At the SevenNet-0 (machine-learned potential) level, rhombohedral BaTiO3 (space group R3m) shows an atomic volume of 14 A^3/atom. In experiments on BaTiO3 (R3m), the volume is 12.84 Å³/atom (diffraction).

At the MACE-MPA-0 (machine-learned potential) level, tetragonal TaPd2Ga (space group P4/mmm, no. 123) shows an atomic volume of 16 A^3/atom.

At the PET-MAD-S 1.6 (machine-learned potential) level, monoclinic Pt6Cd3Ag (space group Pm, no. 6) shows an atomic volume of 16 A^3/atom.

According to r2SCAN+rVV10+SOC, monoclinic MoWSe6 (space group C2/m, no. 12) has an atomic volume of 22 A^3/atom.

According to DFT-PBEsol, orthorhombic WSnO4 (+0.75% biaxial strain in the (100) plane) has an atomic volume of 14 A^3/atom. In experiments on unstrained WSnO4 (Pnna), the volume is 13.65 Å³/atom (diffraction).

According to DFT-r2SCAN, orthorhombic GaAlPSb (space group I212121, no. 24) has an atomic volume of 24 A^3/atom.

At the SevenNet-0 (machine-learned potential) level, Cd2AsI (space group I-42d) (at 1 GPa) shows an atomic volume of 34 A^3/atom.

At the Stillinger-Weber (force field) level, Zn5S2Se3 (space group Imm2) (-1.2% uniaxial strain along [010]) shows an atomic volume of 22 A^3/atom.